r²SCAN run on CMn₂ [C2/m], all spins aligned parallel (remark: doubtful) finished: volume = 10.4 Å³/atom
MACE-MPA-0 (machine-learned potential) run on intermetallic Au₂ZnGa₃ [Pn3̄m] finished: volume = 19.6 Å³/atom
HSE06 run on HfNi6Ge6 [P6/mmm], -0.75% biaxial strain in the (0001) plane finished: volume = 13.0 Å³/atom
PBEsol run on Mn3Co2PtNi2 [Fmm2], +1.2% biaxial strain in the (001) plane (remark: doubtful) finished: volume = 11.6 Å³/atom
PET-OMat-S (machine-learned potential) run on Sr₂GaSiAs [P2₁/m] finished: volume = 29.6 Å³/atom
PET-OMat-S (machine-learned potential) run on UIn [P4/mmm] finished: volume = 23.1 Å³/atom
TM run on PbPo (lead polonide) [Fm3̄m] finished: volume = 35.8 Å³/atom [measured: volume = 35.77 Å³/atom (diffraction)]
PET-OMat-S (machine-learned potential) run on intermetallic FeNi₂Co₂Pt₄ [Cm] finished: volume = 13.2 Å³/atom
r²SCAN run on Cs3TlF6 [I4/mmm] finished: volume = 24.4 Å³/atom [measured: volume = 22.22 Å³/atom (diffraction)]
PBEsol run on ScBi₃Se₂Te₄ [Imm2] finished: volume = 29.2 Å³/atom
rev-vdW-DF2 run on ScICl [P1] finished: volume = 28.5 Å³/atom
SCAN run on 4H hexagonal elemental silver, +2% uniaxial deformation along [112̄0] finished: volume = 17.0 Å³/atom [measured: unstrained Ag (P63/mmc): volume = 18.04 Å³/atom (diffraction)]
PBEsol run on chromium molybdenum silicide (Cr₃Mo₃Si₂) [R3̄], +2% uniaxial deformation along [11̄00] finished: volume = 13.0 Å³/atom
vdW-DF3-opt1 run on zinc scandium hafnium oxide (ZnSc₂HfO₆) [P6̄m2] finished: volume = 12.1 Å³/atom
r²SCAN run on Sc8B2N2Se3S [C2/m] finished: volume = 16.3 Å³/atom
LDA run on intermetallic Pu₂Pt₂Pb [P4/mbm] finished: volume = 21.4 Å³/atom
PET-OMat-S (machine-learned potential) run on intermetallic Ce₄Pt₃AuIn₂ [Amm2] finished: volume = 23.7 Å³/atom
PBEsol run on intermetallic Ru₄Cu₃Ag₂ [Imm2], pressure: 2 GPa finished: volume = 13.3 Å³/atom
HSE06 run on scheelite-type BaMoO4 [I41/a] finished: volume = 16.8 Å³/atom [measured: volume = 16.67 Å³/atom (298 K, diffraction)]
LDA run on CsMnSb [P4/nmm] finished: volume = 29.8 Å³/atom
PBEsol run on Pb2Hg2SnSe5 [R3m] finished: volume = 25.7 Å³/atom
rev-vdW-DF2 run on PdTeO₃ [P2₁/m], under biaxial strain of +2% in the (001) plane finished: volume = 15.4 Å³/atom
r²SCAN run on intermetallic YTiNbIr₂ [I4̄m2] finished: volume = 19.8 Å³/atom
PBEsol run on WPt2Co [Cmcm] finished: volume = 13.9 Å³/atom
r²SCAN run on Sc3In2Ga2N7 [R3m] finished: volume = 11.2 Å³/atom
r²SCAN run on rubidium potassium phosphide (RbK₂P) [Fm3̄m] finished: volume = 31.8 Å³/atom
WC run on Ba₂MgS₂Br₂ [I4/mmm] finished: volume = 28.7 Å³/atom
PBEsol run on ordered Mg₁.₅Zn₀.₅AlPN₄ [P1] finished: volume = 10.7 Å³/atom
PET-OMat-S+D3(BJ) (machine-learned potential) run on Ca₂CrO₃Br [P4/nmm] (remark: not the ground state) finished: volume = 15.3 Å³/atom
optPBE-vdW run on C₂₂F₁₄ (perfluoropentacene) [C2/m], pressure: 8 GPa finished: volume = 10.0 Å³/atom [measured: C22F14 (C2/m) at ambient pressure: volume = 12.50 Å³/atom (diffraction)]
PBEsol run on MnAuNiAl [Pmmm] (remark: not the ground state) finished: volume = 13.3 Å³/atom
r²SCAN run on hafnium zirconium chromium carbide (HfZr₂CrC₄) [P1], P1 ordering finished: volume = 12.1 Å³/atom